Simulation summary

We ran HSE03 on a sheet of InGaSe2 (on the lattice of InGaS2) and found that its calculated band gap is 2.27 eV.
When ordered Sn0.125Ge0.125Si0.75 in No. 160 is calculated with r2SCAN, the calculated band gap is 0.42 eV.
We ran HSE03 on ordered Zr0.5Ti0.5O2 in No. 18 ((010) in-plane biaxial strain of -1.5%) and found that its calculated band gap is 3.96 eV. Measurements on unstrained Zr0.5Ti0.5O2 (alloy, Pbcn) find a band gap of 3.65 eV (diffuse reflectance at room temperature).
We ran rVV10 on ordered MoS1.5Se0.5 in No. 156 and found that its calculated band gap is 0.67 eV. In the lab, MoS1.5Se0.5 (alloy, P63/mmc) shows an optical gap of 1.79 eV (1 layer, photoluminescence).
When TiZrSn2O6 in No. 123 is calculated with HSE06, the calculated band gap is 2.49 eV.
When AuBS2 in I-42d is calculated with HSE06@PBE, the calculated band gap is 2.37 eV.
When Ni2CoFeB4 in No. 6 (-3.6% strain applied along the [100] axis) is calculated with RPBE, the calculated band gap is 0.00 eV.
When NaBr in No. 225 (with the lattice vectors of AgBr) is calculated with HSE06, the calculated band gap is 5.71 eV. When unstrained NaBr (Fm-3m) is measured, the band gap is 7.1 eV.